## Ga3NAs2 (space group I-4m2)
PET-OMAD-S (machine-learned potential) results
isotropic shear modulus μ (Hill approximation): 46.00 GPa
polycrystalline Young's modulus (Hill): 117.7 GPa
stiffness matrix element C11: 165.0 GPa
stiffness matrix element C12: 41.80 GPa
stiffness matrix element C13: 66.59 GPa
stiffness matrix element C33: 121.3 GPa

## Al2GaScN4 (space group P4mm)
MACE-MPA-0+D3(BJ) (machine-learned potential) results
wavenumber of the lowest-lying optical phonon at the Brillouin zone centre (negative if imaginary): 98.02 cm^-1

## antifluorite Na2O, at 7.5 GPa
PET-OMAD-S (machine-learned potential) results
incompressibility: 78 GPa
observed: Na2O (Fm-3m) at ambient pressure: bulk modulus 55.6 GPa (synchrotron powder X-ray diffraction in a diamond anvil cell)

## Li2NaSb (space group Fm-3m)
HSE06@PBE results
calculated minimum vertical band gap: 2.464 eV

## cubic CdF2, on the lattice of HgF2
HSEsol results
calculated energy band gap: 4.71 eV
observed: unstrained CdF2 (Fm-3m): optical gap 8.0 eV (reflection spectroscopy)

## erlichmanite (OsS2)
DFT (PBE) results
average volume per atom: 15.1 Å³/atom
observed: volume 14.79 Å³/atom (diffraction)

## RuMoSi (space group F-43m)
PET-OMAD-S (machine-learned potential) results
incompressibility: 225 GPa

## Ti2CIn MAX phase
r2SCAN meta-GGA results
average volume per atom: 15.0 Å³/atom

## SiSn (space group P-6m2), -1.6% biaxial strain in the (0001) plane
GFN1-xTB (tight binding) results
average volume per atom: 26.8 Å³/atom

## GaScN2 (space group P3m1)
DFT (PBEsol) results
average volume per atom: 12.8 Å³/atom

## zinc-blende BP, -3% uniaxial strain along [111]
MACE-MPA-0 (machine-learned potential) results
strain energy per atom: 11.28 meV per atom
applied uniaxial stress (σ > 0 for tension): -10.33 GPa

## L12 Ir3Ti (space group Pm-3m)
DFT-LDA results
stiffness matrix element C44: 264.3 GPa
Poisson's ratio (Hill): 0.263
polycrystalline P-wave velocity: 5.682 km/s
shear sound speed (polycrystalline): 3.223 km/s
Θ_D (elastic): 444.6 K